Task: estimate the LDA result for In4Al2PBi5 (space group P3m1).
Answer: V/N 32.6 Å³ per atom

Q: What does PET-OMat-S (machine-learned potential) give for RhFeF6 (space group R-3) (remark: without LO-TO splitting)?
A: The top zone-centre optical mode is 579 cm^-1.

Q: What does SevenNet-0 (machine-learned potential) give for Ga3MgSr (space group I-4m2)?
A: The incompressibility is 39 GPa.

Q: What does GGA-PBEsol give for α-silver gallium oxide (space group R-3m) (remark: without LO-TO splitting)?
A: The top zone-centre optical mode is 653 cm^-1.
In experiments on it, the highest zone-centre phonon is 674 cm⁻¹ (3-layer polytype, powder, Raman).

Q: What does HSE06+D3(BJ) give for GaIn3Se4 (space group R3m) (-1.5% (0001) biaxial strain)?
A: The theoretical energy band gap is 1.44 eV.

Q: What does HSE give for Cd5Mg3C4 (space group P-43m)?
A: The formation energy from the elements is 0.77 eV per atom.

Task: estimate the SevenNet-l3i5 (machine-learned potential) result for WV4Ti (space group F-43m).
Answer: formation energy from the elements 0.01 eV per atom

Q: What does AM05 give for Y5SbAs4 (space group Immm)?
A: The theoretical energy band gap is 0.00 eV.

Task: estimate the r2SCAN+D4+SOC result for Cu2AgPSe4 (space group I-42m).
Answer: electron effective mass m* 0.09 m_0

Task: estimate the HSE result for ScMo5 (space group C2/m) (+0.75% biaxial strain in the (001) plane).
Answer: electronic DOS in a window of about ±0.2 eV centered on the Fermi energy 0.552 states/eV per atom, strain-induced change in total energy 2.389 meV/atom and average in-plane normal stress (+ tensile, − compressive) 3.076 GPa

Q: What does r²SCAN give for Zn2MgTe3 (space group P3m1)?
A: The formation energy from the elements is -0.71 eV per atom.

Task: estimate the HSE12s result for Nb2PdSi2 (space group Immm) (-0.75% uniaxial strain along [100]).
Answer: V/N 15.0 Å³ per atom

Q: What does r2SCAN+D3(BJ) give for HfZrBr8 (space group P2) (remark: doubtful)?
A: The electron effective mass m* is 5.38 m_0.

Task: estimate the LDA result for Al4PdSi (space group R-3m).
Answer: electronic DOS in a window of about ±0.2 eV centered on the Fermi energy 0.314 states/eV per atom

Task: estimate the MACE-MPA-0 (machine-learned potential) result for Al3RhSc3Si2 (space group P-62m).
Answer: formation energy from the elements -0.86 eV per atom

Task: estimate the GGA-PBEsol result for Hg2CdS2Se (space group R3m).
Answer: V/N 26.3 Å³ per atom

Task: estimate the GGA-PBEsol result for BiLaO2I2 (space group P4mm) (remark: without LO-TO splitting).
Answer: top zone-centre optical mode 445 cm^-1

Task: estimate the vdW-DF-cx result for YLaSrF8 (space group C2) (remark: doubtful).
Answer: electron effective mass m* 6.75 m_0

Q: What does r²SCAN give for Au6Cs2Se3S (space group Cm)?
A: The directionally averaged hole effective mass (harmonic mean) is 0.579 m_0, the shear modulus (VRH average) is 5.05 GPa, the Young's modulus (Voigt–Reuss–Hill average) is 13.34 GPa, the Hill-averaged Poisson ratio is 0.321 and the polycrystalline longitudinal elastic wave velocity v_l is 1.585 km/s.

Task: estimate the r²SCAN result for Mg3CdSe3Te (space group R3m) (remark: doubtful).
Answer: directionally averaged hole effective mass (harmonic mean) 0.479 m_0

Q: What does MACE-MPA-0 (machine-learned potential) give for Ba2Fe2Rh2As3P (space group C2)?
A: The V/N is 20.7 Å³ per atom.

Q: What does HSE give for InCoIrLu (space group Imm2)?
A: The theoretical energy band gap is 0.00 eV.

Q: What does PBE0+SOC give for Ba3MoO6 (space group C2/m) (+1% biaxial strain in the (010) plane)?
A: The theoretical energy band gap is 4.04 eV.

Task: estimate the EAM (force field) result for AlNiFeTi (space group F-43m).
Answer: incompressibility 113 GPa